When WO2 (space group P21) is calculated with DFT-r2SCAN, the volume is 10.9 Å³/atom. Measurements on WO2 (P21/c) find a volume of 11.09 Å³/atom (diffraction).
We ran DFT-PBE on cubic CaYMnH₆ (space group F4̄3m, no. 216) and found that its net moment is 0.00 μB/atom.
When Cs2TlCuF6 (space group Fm-3m) is calculated with DFT-PBE, the volume is 19.2 Å³/atom.
When orthorhombic LiY₂B₆ (space group Pmma, no. 51) is calculated with DFT-r2SCAN, the energy of formation is -0.50 eV/atom.
We ran DFT-PBE on orthorhombic Pb₃O₂(SeO₃) (space group Cmc2₁, no. 36) and found that its calculated band gap is 2.67 eV.
When cubic TiTaRu₂ (space group Fm3̄m, no. 225) is calculated with DFT-PBE, the volume is 15.3 Å³/atom.
When monoclinic SbAsS₃ (space group P2₁/c, no. 14) is calculated with r2SCAN+rVV10, the net moment is 0.00 μB/atom.
When hexagonal SiC (carborundum) (space group P6̄m2, no. 187) is calculated with DFT-PBE, the volume is 10.7 Å³/atom. Experiment gives SiC (R3m) a volume of 10.33 Å³/atom (diffraction).
We ran DFT-PBEsol on orthorhombic NaMnO₂ (sodium manganese(III) oxide) (space group Cmc2₁, no. 36) and found that its largest atomic moment is 3.00 μB, its magnetisation is 0.00 T and its lead of parallel spins over the best other order is -138 meV per magnetic atom. When NaMnO2 (C2/m) is measured, the ordered moment is 2.92 μB (for Mn, neutron powder diffraction).
When monoclinic ZnBe₃ReN₅ (space group Cc, no. 9) is calculated with r2SCAN+rVV10, the volume is 9.4 Å³/atom.
We ran DFT-r2SCAN on orthorhombic Pd₂Tl (space group Pnma, no. 62) and found that its energy of formation is -0.24 eV/atom.
When SmOI (space group P4/nmm) is calculated with DFT-PBE, the density is 5.76 g/cm³ and the energy above competing phases is -153 meV/atom.